{"compound": "W3NbS5Te3", "space_group": "Cm", "method": "PET-OMat-S (machine-learned potential)", "remark": "doubtful: it includes the strain energy of another functional's geometry", "energy relative to the composition-weighted average of W4S5Te3 and Nb4S5Te3 in their Cm forms [meV atom⁻¹]": -0.441}
{"compound": "OsNbLi2O6", "space_group": "R-3", "system": "point defect Bi_Nb, 1 in 4", "method": "SevenNet-0 (machine-learned potential)", "ΔE_sub [eV]": 5.2}
{"compound": "MgZnAl4Se8", "space_group": "F-43m", "method": "PBEsol+U", "remark": "doubtful: it includes the strain energy of another functional's geometry", "energy relative to the composition-weighted average of ZnAl2Se4 and MgAl2Se4 in their Fd-3m forms [meV atom⁻¹]": 3.926}
{"compound": "Mo3WN4", "space_group": "P-3m1", "method": "PET-MAD-S 1.6 (machine-learned potential)", "Hill-averaged shear modulus GH [GPa]": 156.8, "Hill-averaged Young's modulus [GPa]": 396.5, "elastic constant C11 [GPa]": 460.9, "elastic constant C12 [GPa]": 191.1, "elastic constant C13 [GPa]": 163.1, "elastic constant C33 [GPa]": 575.3}
{"compound": "awaruite (FeNi3)", "experiment": "volume 11.14 Å³/atom (diffraction)", "method": "PBEsol", "atomic volume [Å3/atom]": 11}
{"compound": "AlTa", "space_group": "Cmmm", "system": "(010) surface plane, 6.3 Å film", "method": "PET-OMat-S (machine-learned potential)", "surface formation energy [J m-2]": 2.0}
{"compound": "BaSb2O6", "space_group": "P-31m", "system": "point defect H_i[0], 27-atom cell, from the pure elements", "method": "r²SCAN", "remark": "doubtful: it includes the strain energy of another functional's geometry", "formation enthalpy [eV]": 1.6}
{"compound": "cinnabar-type HgSe", "system": "(10-10) surface plane, 13.5 Å film", "experiment": "bulk HgSe (F-43m): band gap 0.0 eV (zero-gap material)", "method": "HSE06@PBE", "calculated smallest valence-to-conduction band gap at the same k-point [eV]": 1.786}
{"compound": "Li2TiF6", "space_group": "P42/mnm", "system": "(001) surface, 9.1 Å film", "method": "r²SCAN", "average nearest-neighbour interatomic distance [Å]": 1.880, "separation of the film's two opposite outermost atomic planes [Å]": 7.137, "min. internuclear distance [Å]": 1.852}
{"compound": "AuAg3Mg4", "space_group": "Im-3m", "system": "point defect Mg_Au[0], 64-atom cell", "method": "r²SCAN", "average DOS within approximately ±0.4 eV of the Fermi level [states/eV per atom]": 0.271}
{"compound": "BiNaS2", "system": "slab cut parallel to the (11-20) plane, about 8 Å thick ({110} on the underlying cubic axes), with Y for the outermost Bi", "method": "HSE06", "calculated bandgap [eV]": 3.5}
{"compound": "α-quartz-type BeF2", "system": "(0001) surface plane, 7.0 Å film", "method": "LDA", "remark": "doubtful: it includes the strain energy of another functional's geometry", "surface formation energy [J m-2]": 1.1}
{"compound": "InGaSe2", "space_group": "P3m1", "system": "sheet, 4 layers", "method": "PBE+D3", "conduction band minimum below the vacuum level [eV]": 4.8}
{"compound": "HfZrTi2N4", "space_group": "C2/m", "system": "neutral Hf vacancy, 32-atom cell, from the pure elements", "method": "PET-OMAD-S (machine-learned potential)", "formation enthalpy [eV]": 2.9}
{"compound": "Zr2IrAuSn2", "space_group": "R3m", "system": "(11-20) surface, 9.0 Å film", "method": "HSE06", "calculated smallest valence-to-conduction band gap at the same k-point [eV]": 0.156}
{"compound": "cubic GaP", "experiment": "shear modulus 56.5 GPa, Young's modulus 142.9 GPa (zincblende, isotropic polycrystal average), C11 140.5 GPa (zinc blende, 300 K), C12 62.53 GPa (zincblende, single crystal, 300 K, n-type, 1-8e16 cm-3), C44 70.47 GPa (zincblende, single crystal, 300 K, n-type, 1-8e16 cm-3), Poisson's ratio 0.31 (single crystal)", "method": "PET-MAD-S 1.6+D3(BJ) (machine-learned potential)", "Hill-averaged shear modulus GH [GPa]": 50.43, "Hill-averaged Young's modulus [GPa]": 125.3, "elastic constant C11 [GPa]": 126.0, "elastic constant C12 [GPa]": 58.40, "elastic constant C44 [GPa]": 65.94, "Poisson's ratio νH in the Hill approximation": 0.242}